## tellurium trioxide (space group R-3c)
GW (G0W0 from HSE06) results
calculated band gap: 3.91 eV
lab value: band gap 3.1 eV (reanalysis of a published diffuse reflectance spectrum)

## Na2LiRhH6 (space group P-3m1), +0.8% biaxial strain in the (0001) plane
DFT (PBEsol) results
lowest optical phonon at the zone centre (negative if imaginary): 130.2 cm⁻¹

## Ti2HfCN2 (space group Imm2), on the lattice of Ti2NbCN2
AM05 results
density of states within about 0.2 eV of the Fermi level: 0.352 states/eV per atom

## GaAlSb2 (space group P-4m2)
DFT (PBEsol) results
shear modulus (Hill average): 29.99 GPa
Young's modulus (Hill average): 75.71 GPa
elastic constant C11: 98.64 GPa
elastic constant C12: 21.79 GPa
elastic constant C13: 39.05 GPa